With PBEsol, we obtain for BaLaFeSnO6 (Pc, monoclinic) (remark: not the ground state) an energy of formation of -2.32 eV/atom. With HSE06, we obtain for TaIrCo4 (F-43m) (+1.5% biaxial strain in the (001) plane) a computed band gap of 0.00 eV. Calculations on CdSnSTe (P4/mmm, tetragonal) with r²SCAN yield a density of 6.122 g/cm³, a mean distance to the nearest neighbour of 2.878 Å, a lattice constant a of 4.291 Å, a lattice constant c of 5.756 Å and a mean distance from the Cd site to its 6 nearest neighbours of 2.982 Å. With PBEsol, we obtain for Cr3Si-type triniobium aluminide (-1.5% uniaxial strain along [001]) a computed band gap of 0.00 eV. In the lab, unstrained Nb3Al (Pm-3n) shows a band gap of 0 eV (a metal, no gap).